YBiO2I2 in P4mm, +1% biaxial strain in the (001) plane | HSE06+D3(BJ) | theoretical electronic band gap 2.70 eV
Zr3SSe5 in P3m1, at 4 gigapascals | rVV10 | theoretical electronic band gap 0.00 eV
Ti2C in P-3m1 | AM05 | theoretical electronic band gap 0.00 eV
VS in Pnma, +1% biaxial strain in the (001) plane, other dimensions held | HSE06 | theoretical electronic band gap 0.00 eV
WZ AlAs, at 3 gigapascals | HSE03 | theoretical electronic band gap 2.23 eV [lab value: AlAs (cubic, F-43m) at ambient pressure: band gap 2.16 eV (indirect)]
SnMgPAs in R3m, in the CdSnPAs lattice | HSE06 | theoretical electronic band gap 0.32 eV
AuCu3 in Pmm2, on the lattice of AuAg3 | HSE06 | theoretical electronic band gap 0.00 eV [lab value: unstrained AuCu3 (Fm-3m): band gap 0 eV (a metal, no gap)]
NbCrSr2O6 in C2/m, uniaxial strain ∥ [010]: +2% | CAM-B3LYP (remark: not the ground state) | theoretical electronic band gap 6.59 eV [lab value: unstrained NbCrSr2O6 (Fm-3m): band gap 2.36 eV (diffuse reflectance)]
SnYLaSe in R3m | HISS | theoretical electronic band gap 0.00 eV
β-TeO3, +0.8% (10-10) biaxial strain | HSE06 | theoretical electronic band gap 2.80 eV [lab value: unstrained TeO3 (VF3-type rhombohedral (phase I, beta-TeO3), R-3c): band gap 3.25 eV (powder)]
Ag4AuRh in Pmmm | HSE06 | theoretical electronic band gap 0.00 eV
ZnS in R3m, in the ZnSe lattice | r2SCAN0 | theoretical electronic band gap 3.70 eV [lab value: ZnS (sphalerite, F-43m): band gap 3.8 eV (p-type)]
Mn in Fm-3m | HSE06 | theoretical electronic band gap 0.00 eV [lab value: Mn (phase not stated): band gap 0 eV (a metal, no gap)]
ZrHf2CN2 in Fmmm | HSE06 | theoretical electronic band gap 0.00 eV
Cu2ZnSiTe4 in I-4 | HSE06 | theoretical electronic band gap 1.43 eV [lab value: Cu2ZnSiTe4 (tetragonal, I-42m): band gap 1.47 eV]
In2Ga3P3As2 in R3m, +0.5% biaxial strain in the (11-20) plane | HSE06 | theoretical electronic band gap 0.87 eV
AlPt2Mo4Nb in P-4m2, in the NbMo4Pt2Cu lattice | HSE06 | theoretical electronic band gap 0.00 eV
AlZnMgBa2 in Cm | PBEsol | theoretical electronic band gap 0.00 eV
GeSi2 in P-3m1, -3% (0001) biaxial strain | PBEsol (remark: doubtful: the gap is so narrow that the bands may be crossed or inverted) | theoretical electronic band gap 0.11 eV
TeO2 in Fdd2 | HSE06 | theoretical electronic band gap 4.72 eV [lab value: TeO2 (amorphous): optical gap 3.79 eV (UV optical absorption)]
InNi2La in R-3m | HSE06 | theoretical electronic band gap 0.00 eV
Rb2SnCd2Te4 in C2/m, on the lattice of Rb2SnZn2Te4 | MS0 | theoretical electronic band gap 1.05 eV
Zr2HfK3Te6 in Cm | HSE06 | theoretical electronic band gap 0.00 eV
Lu4Se5S in Pm | HSE06 | theoretical electronic band gap 2.40 eV